Computed values

GGA-PBEsol gives AuBiCo6In4 (space group P3m1) a cell volume per atom of 16.4 Å³ per atom.
PET-OMat-S+D3(BJ) (machine-learned potential) predicts that Mg$_{5}$ZnSTe$_{5}$ (space group P3m1) has a cell volume per atom of 30.2 Å³ per atom.
DFT-LDA predicts that SbGaSeTe2 (space group R3m) (at 4 GPa) has a cell volume per atom of 24.5 Å³ per atom.
GGA-PBEsol predicts that tin lead selenide (SnPbSe$_{2}$) (space group P4/mmm) has a cell volume per atom of 27.4 Å³ per atom.
GGA-PBEsol predicts that LiNi2 (space group Fd-3m) has a cell volume per atom of 11.8 Å³ per atom.
r2SCAN meta-GGA predicts that Ti2VNi3 (space group R-3m) has a cell volume per atom of 12.9 Å³ per atom.
OFR2 predicts that Sr3NbFe2O9 (space group P-3m1) has a cell volume per atom of 11.7 Å³ per atom.
GGA-PBEsol gives B6P5Sb (space group Cm) a cell volume per atom of 12.5 Å³ per atom.
r2SCAN meta-GGA predicts that tetragonal SiS2 (space group I-42d) has a cell volume per atom of 22.4 Å³ per atom. As measured, it has a volume of 21.34 Å³/atom (diffraction).
GFN1-xTB (tight binding) gives Pb5HgSe6 (space group C2/m) (-1.5% biaxial strain in the (001) plane) a cell volume per atom of 25.2 Å³ per atom.
r2SCAN meta-GGA gives ordered GaP$_{0.5}$Sb$_{0.5}$ (space group P3m1) (P3m1 order with 38% unlike pairs) a cell volume per atom of 24.4 Å³ per atom.
MACE-MPA-0+D3(BJ) (machine-learned potential) gives Ag2AlGaO4 (space group R-3m) a cell volume per atom of 11.7 Å³ per atom.
EAM (force field) gives Ag2CuAl5 (space group Cmmm) a cell volume per atom of 16.2 Å³ per atom.
DFT-LDA predicts that VNb$_{2}$CN$_{2}$ (space group P$\bar{3}$m1) has a cell volume per atom of 10.0 Å³ per atom.
WC gives Cd$_{2}$Hg$_{4}$S$_{3}$Se$_{3}$ (space group Cm) a cell volume per atom of 27.2 Å³ per atom.
r2SCAN meta-GGA gives ordered GaP$_{0.2}$As$_{0.4}$Sb$_{0.4}$ (space group I$\bar{4}$m2) a cell volume per atom of 24.6 Å³ per atom.
r2SCAN+rVV10 gives C$_{22}$H$_{12}$S$_{4}$ (space group P$\bar{1}$) (at 4 GPa) a cell volume per atom of 9.2 Å³ per atom. Experimentally, C22H12S4 (P-1) at ambient pressure has a volume of 10.92 Å³/atom (93 K, diffraction).
SOGGA11 predicts that zinc aluminum tin nitride (ZnAl$_{2}$SnN$_{4}$) (space group Pm) has a cell volume per atom of 11.8 Å³ per atom.
GGA-PBEsol gives ordered KPbAs$_{0.5}$Sb$_{0.25}$P$_{0.25}$ (space group Cm) a cell volume per atom of 33.1 Å³ per atom.
DFT-LDA predicts that silver cobalt iodide (Ag$_{2}$CoI$_{4}$) (space group P$\bar{4}$2m) (spins parallel) (remark: doubtful: it relaxed to a cell whose proportions differ from the given one's by over 8%) has a cell volume per atom of 33.9 Å³ per atom.
r2SCAN+D3(BJ) gives Kr (space group Fm-3m) (at 6 GPa) a cell volume per atom of 30.1 Å³ per atom.
r2SCAN meta-GGA predicts that the Ti-Mo compound TiMo$_{15}$ (space group Pm$\bar{3}$m) has a cell volume per atom of 15.6 Å³ per atom.
PET-OMat-S (machine-learned potential) gives vanadium palladium arsenide (VPd$_{5}$As) (space group P4/mmm) a cell volume per atom of 15.8 Å³ per atom.
HSE06+D3 gives TeAsI (space group P2$_{1}$/m) (-1.2% biaxial strain in the (100) plane) a cell volume per atom of 32.9 Å³ per atom.